Calculated properties

1. fluorite-type cobalt disilicide (Fm-3m, No. 225), +2% [111] uniaxial strain: GGA-PBE density of states within about 0.2 eV of the Fermi level 0.359 states/eV per atom, mean Fermi velocity 7.175 10⁵ m/s, energy relative to the unstrained cell 3.418 meV/atom, uniaxial stress, positive in tension 4.194 GPa
2. Cu2Mg (Fd-3m, No. 227): RPBE theoretical band gap 0.00 eV [measured: band gap 0 eV (a metal, no gap)]
3. CdZnGa4O8 (F-43m), -3.6% biaxial strain in the (110) plane, other dimensions held: GGA-PBEsol energy relative to the unstrained cell 40.19 meV/atom, mean in-plane stress, positive in tension -17.06 GPa
4. tetragonal lead titanate, ε = -2.25% along [001], all other strain components zero: GW (G0W0 from PBE) theoretical smallest direct gap 4.483 eV
5. InSc7N8 (C2/m, No. 12), +0.75% [010] uniaxial strain: GGA-PBE volume 11.8 Å³ per atom
6. ZnHg2STe2 (P3m1, No. 156), constrained to the Cd2ZnSTe2 lattice: GGA-PBE bulk modulus 42 GPa
7. arsenic triselenide (C2/m, No. 12), ε_biax = +1% in the (100) plane: PBE+D3(BJ) energy relative to the unstrained cell 1.446 meV/atom, mean in-plane stress, positive in tension 0.990 GPa
8. PZT 50/50 (Pmm2, No. 25), ε_biax = +1% in the (001) plane: r²SCAN (remark: without LO-TO splitting) highest zone-center phonon frequency 713 cm⁻¹
9. ScAl5N6 (R3), +1% biaxial strain in the (11-20) plane: PET-OMAD-S (machine-learned potential) energy relative to the unstrained cell 1.967 meV/atom, mean in-plane stress, positive in tension 2.948 GPa
10. barium iron niobate (P4/mmm, No. 123): PBEsol+U (remark: not the ground state) density of states within about 0.2 eV of the Fermi level 0.038 states/eV per atom, spin polarisation near the Fermi level 52.59 %, largest spin moment on one atom 4.372 μB
11. CdPbSeTe (R3m): r²SCAN volume 36.6 Å³ per atom
12. SnSi3C4 (P-43m), at 12 GPa: GGA-PBEsol static dielectric constant 11.3
13. InGaSSe (R3m): MACE-MPA-0+D3(BJ) (machine-learned potential) shear modulus (Hill average) 16.53 GPa, Young's modulus (Hill average) 40.99 GPa, elastic constant C11 83.34 GPa, elastic constant C12 27.15 GPa, elastic constant C13 5.25 GPa, elastic constant C33 30.84 GPa
14. MoWS3Se (P3m1, No. 156), ε_biax = +1.6% in the (0001) plane: PET-OMAD-S+D3(BJ) (machine-learned potential) energy relative to the unstrained cell 7.905 meV/atom, mean in-plane stress, positive in tension 4.513 GPa
15. GeSiO4 (Cmmm, No. 65), -2.4% [100] uniaxial strain: GGA-PBE lowest optical phonon at the zone centre (negative if imaginary) 177.6 cm⁻¹, mean electronic relative permittivity 3.920
16. Sn3AlV12 (Pmmm, No. 47): GGA-PBE theoretical gap between filled and empty bands at the mesh's k-points, which can be wider than the band gap (0 if under 0.1 eV) 0.00 eV
17. B3AsSb2 (I-4m2, No. 119): r²SCAN density 5.836 g/cm³, mean distance to the nearest neighbour 2.192 Å, lattice constant a 3.607 Å, lattice constant c 15.34 Å, mean distance from the B site to its 4 nearest neighbours 2.212 Å
18. indium (P6/mmm, No. 191): PBEsol+D3(BJ) theoretical band gap 0.00 eV [measured: In (I4/mmm): band gap 0 eV (a metal, no gap)]
19. osmium diselenide (Pnnm, No. 58), constrained to the FeSe2 lattice: GGA-PBEsol bulk modulus 309 GPa
20. NbMo3N4 (P-6m2), P-6m2 order with 12% unlike pairs: MACE-MPA-0 (machine-learned potential) formation energy -0.51 eV per atom
21. ZnCdO2 (Pmc21, No. 26): WC volume 13.7 Å³ per atom
22. In7AlP3Sb5 (P3m1), +2.4% biaxial strain in the (0001) plane: vdW-DF2 energy relative to the unstrained cell 8.725 meV/atom, mean in-plane stress, positive in tension 1.560 GPa
23. Ga2InN2Sb (Imm2, No. 44): PET-OMat-S (machine-learned potential) formation energy -0.06 eV per atom
24. GaInPSb (P3m1, No. 156), ε_biax = -2.4% in the (0001) plane: GGA-PBE volume 27.1 Å³ per atom